DFT results

| formula | space group | case | method | remark | result | expt. |
|---|---|---|---|---|---|---|
| beta-Si3N4 | P63/m | -0.8% biaxial strain in the (11-20) plane | PET-OMAD-S (machine-learned potential) | - | V/N 10.4 Å³/atom | unstrained Si3N4 (P63/m): volume = 10.39 Å³/atom (150 K, diffraction) |
| Na2Tl3MnF9 | Pmc21 | - | PBE+U | - | net magnetic moment μ 0.20 μB per atom | - |
| GaPbO2 | P63/mmc, #194 | - | PBE | - | near-Fermi-level density of states (DOS, window half-width ≈ 0.2 eV) 0.456 states/eV per atom | - |
| CoCu3Al4 | P3m1, #156 | - | PBEsol | - | V/N 13.3 Å³/atom | - |
| ordered PbS0.8Se0.2 | I4/mmm, #139 | at 4.5 gigapascals | LDA | - | change in cell volume -6.176 % | - |
| Ge | Cmcm, #63 | - | LDA | - | lowest zone-centre optic mode frequency (negative when imaginary) 31.60 1/cm | - |
| ZrSn2S5Se | P3m1, #156 | - | r2SCAN+D3(BJ) | - | electron effective mass m* 0.64 m_e | - |
| Zn3S2Se | P3m1, #156 | (11-20) biaxial strain, ε = +2.4% | PBEsol | - | m_h* (harmonic average over directions) 0.298 m_e | - |
| RuGe | P63/mmc | started as NiAs type | SCAN | - | near-Fermi-level density of states (DOS, window half-width ≈ 0.2 eV) 0.509 states/eV per atom | - |
| Ba2TiMnO6 | Fm-3m | - | PBEsol | not the ground state; doubtful | m_h* (harmonic average over directions) 3.191 m_e | - |
| GeS2 | I-42d, #122 | - | PBE | - | V/N 25.4 Å³/atom | volume = 22.88 Å³/atom (diffraction) |
| In2YAlN4 | P3m1, #156 | - | PET-MAD-S 1.6 (machine-learned potential) | - | modulus of rigidity (Hill average) 46.74 GPa; Young's modulus (Voigt–Reuss–Hill average) 126.1 GPa; C11 211.3 GPa; C12 97.92 GPa; C13 100.5 GPa; C33 229.3 GPa | - |